First-principles data

Within r2SCAN + spin-orbit coupling, Cs₂KLuF₆ (I4/m, No. 87) is found to have a valence-band spin splitting of 0.00 meV, a VB spin-splitting coefficient α of 0.00 eV Å, a CB spin splitting of 0.00 meV and a conduction band spin splitting parameter α_c of 0.00 eV Å. Experiment gives PdAu2F8 (P21/c) a volume of 14.45 Å³/atom (diffraction). PdAu₂F₈ (C2/m, No. 12) was studied in r2SCAN+rVV10, where its volume equals 14.2 Å³ per atom. Sn₃Ge₂Te₆ (R3̄m, No. 166) was studied in r2SCAN+rVV10, where its reflectance at 450 nm equals 61 %, its reflectance at 550 nm equals 66 %, its reflectance at 633 nm equals 62 % and its reflectance at 650 nm equals 61 %. Within DFT-r2SCAN, SrMgZn₂ (P6₃/mmc, No. 194) is found to have an intraband plasma frequency of 4.88 eV, an rms band velocity at the Fermi level of 6.98 ×10⁵ m/s, a ρ_0 × λ of 15.2 ×10⁻¹⁶ Ω m², a minimum plasma frequency of 3.80 eV, a largest principal value of ω_p of 5.33 eV and a product of bulk resistivity and mean free path (ρ_0λ) along the optimal axis of 13.2 ×10⁻¹⁶ Ω m². LaMg₂Ag₄ (I4/mmm, No. 139) was studied in DFT-r2SCAN, where its real part ε_1 of the complex permittivity for 633 nm light equals -12 and its Im(ε) at 633 nm equals 18. Cs₂SrNiF₆ (Fm3̄m, No. 225) was studied in r2SCAN+U, where its hull distance equals 12 meV/atom and its mass density equals 4.98 g/cm^3. NiPdAlF₆ (C2/c, No. 15) was studied in r2SCAN+U shifted to the HSE06 gap, where its long-wavelength index of refraction equals 1.50, its ε_inf equals 2.24, its index of refraction at 589 nm equals 1.51, its Δn(λ → ∞) equals 0.021, its birefringence at 589 nm equals 0.023 and its Abbe coefficient equals 53. Within DFT-r2SCAN, Li13Si4 (Pbam) is found to have a color coordinate L* of 71, a CIELAB a* of -6, a b* coordinate in CIELAB colour space of 0.00 and a C* (CIELAB color) of 6. Within DFT-r2SCAN, YCo₂Al₉ (P6/mmm, No. 191) is found to have a V_zz(Y) of -3.50 ×10²¹ V/m², an electric field gradient asymmetry η at the yttrium nucleus of 0.00, a V_zz(Co) of -2.19 ×10²¹ V/m², an electric field gradient asymmetry η at the cobalt nucleus of 0.00, a size of the Co NMR quadrupolar coupling C_Q of 22.2 MHz and a max. NQR freq. (Co) of 4.77 MHz. Within r2SCAN+rVV10, Ca₂MnTe₃ (Cmcm, No. 63) is found to have an electron effective mass m_e* along the a direction of 0.38 m₀, an electron effective mass along b of 0.79 m₀ and a c-axis electron effective mass of 0.83 m₀. Sr3Ca2Sb3 (P63/mcm) was studied in r2SCAN+rVV10, where its J_s equals 0.043 T. Within DFT-r2SCAN, the 193Ir Mössbauer spectrum of CaAlIrO₆ (P3̄1c, No. 163) is found to have an Ir Mössbauer isomer shift with respect to iridium metal of 1.52 mm/s.